First-principles data

Task: estimate the GGA-PBEsol result for In4GaAsSb4 in R3m (at a pressure of 4.5 GPa).
Answer: V/N 29.6 Å3/atom

Q: What does r2SCAN+D3(BJ) give for ICl3 in P-1 (at 2 GPa)?
A: The V/N is 26.8 Å3/atom.
As measured, ICl3 (P-1) at ambient pressure has a volume of 30.47 Å³/atom (diffraction).